Calculated properties

| compound | symmetry | case | experimental value | theory | volume [A^3/atom] |
|---|---|---|---|---|---|
| PbSb2O6-type calcium metaantimonate | #162 | -3% equibiaxial strain in (0001) | unstrained CaSb2O6 (P-31m): volume 13.27 Å³/atom (294 K, diffraction) | PET-OMat-S+D3(BJ) (machine-learned potential) | 13 |
| zirconium ruthenium silicide ZrRu2Si | #225 | P = 6 GPa | - | AM05 | 14 |
| NiAlIn | F-43m | - | - | r2SCAN | 17 |
| strontium calcium fluoride SrCa2F6 | #162 | +1.6% equibiaxial strain in (0001) | - | PET-OMat-S (machine-learned potential) | 18 |
| As2Ga3InN2 | #156 | - | - | MS-PBEl | 18 |
| Al3B4N7 | #160 | P = 5 GPa | - | r2SCAN | 8 |
| AgAuC2Ir2Y4 | #139 | - | - | r2SCAN | 19 |
| tantalum vanadium nitride Ta2VN3 | #194 | - | - | LDA | 10 |
| barium gallium silicide BaGaSi | #187 | - | - | r2SCAN | 27 |
| Ti-Nb-Al compound TiNb2Al9 | #164 | - | - | LDA | 15 |
| CaPtN | P42/mmc | +3% biaxial strain in the (110) plane | - | HSE06 | 17 |
| tantalum monoxide | #166 | - | TaO (Fm-3m): volume 10.50 Å³/atom (diffraction) | r2SCAN | 11 |
| niobium tungsten carbide NbW2C2 | #166 | - | - | OFR2 | 12 |
| CGeSi2 | #42 | - | - | LDA | 16 |
| titanium arsenide | #194 | [11-20] axis strained uniaxially by +3% | - | SevenNet-l3i5 (machine-learned potential) | 18 |
| Zr-Au-Sn compound ZrAuSn2 | #123 | - | - | TM | 21 |